DFT results

SCAN run on Y2MoN2O2 [P-6m2] finished: net magnetization = 0.2 Bohr magnetons per atom
rVV10 run on H₂NiO₂ [C2/m, monoclinic] finished: net magnetization = 0.0 Bohr magnetons per atom
RPBE run on Co [Fm-3m, cubic] finished: net magnetization = 1.6 Bohr magnetons per atom; vs experiment: saturation moment per atom 1.7 μB (fcc, approximate value)
rev-vdW-DF2 run on Y2CoAlO6 [Pmm2], on the lattice of Bi2CoAlO6 finished: net magnetization = 0.4 Bohr magnetons per atom
r2SCAN+rVV10 run on TiFeO3 [R3c], on the lattice of ScFeO3 finished: net magnetization = 0.8 Bohr magnetons per atom
PBEsol run on Fe2Pt2PdNi3 [Pmm2], -3% uniaxial strain along [001] finished: net magnetization = 1.1 Bohr magnetons per atom
PBEsol run on V3PdZn8 [P4/mmm] (remark: not the ground state; doubtful) finished: net magnetization = 0.1 Bohr magnetons per atom
PBEsol run on PdFe [Pm-3m] (remark: not the ground state) finished: net magnetization = 1.7 Bohr magnetons per atom; vs experiment: Fe0.5Pd0.5 (alloy, Fm-3m): saturation moment per atom 1.586 μB
PBEsol run on InMnO₃ [P6₃/mmc, hexagonal], -2.4% biaxial strain in the (0001) plane, other dimensions held (remark: not the ground state) finished: net magnetization = 0.7 Bohr magnetons per atom
r2SCAN+rVV10 run on Y₃TiO₆ [P-62m, hexagonal] finished: net magnetization = 0.1 Bohr magnetons per atom
r2SCAN run on V₃MoO₆ [R3, rhombohedral], +1.6% biaxial strain in the (0001) plane (remark: doubtful) finished: net magnetization = 0.3 Bohr magnetons per atom
r2SCAN run on karelianite (V₂O₃) finished: net magnetization = 0.0 Bohr magnetons per atom
PBE run on Fe₂RhNi [P4/mmm, tetragonal] (remark: doubtful) finished: net magnetization = 1.9 Bohr magnetons per atom
PBE run on KLaRu2Se6 [P4/mmm] finished: net magnetization = 0.2 Bohr magnetons per atom
PBE run on CdMnS₂ [Cm, monoclinic], -1.2% uniaxial strain along [100] finished: net magnetization = 0.0 Bohr magnetons per atom
HSE06 run on NbCrN₂ [P4/mmm, tetragonal], +3% uniaxial strain along [100], other dimensions held finished: net magnetization = 0.6 Bohr magnetons per atom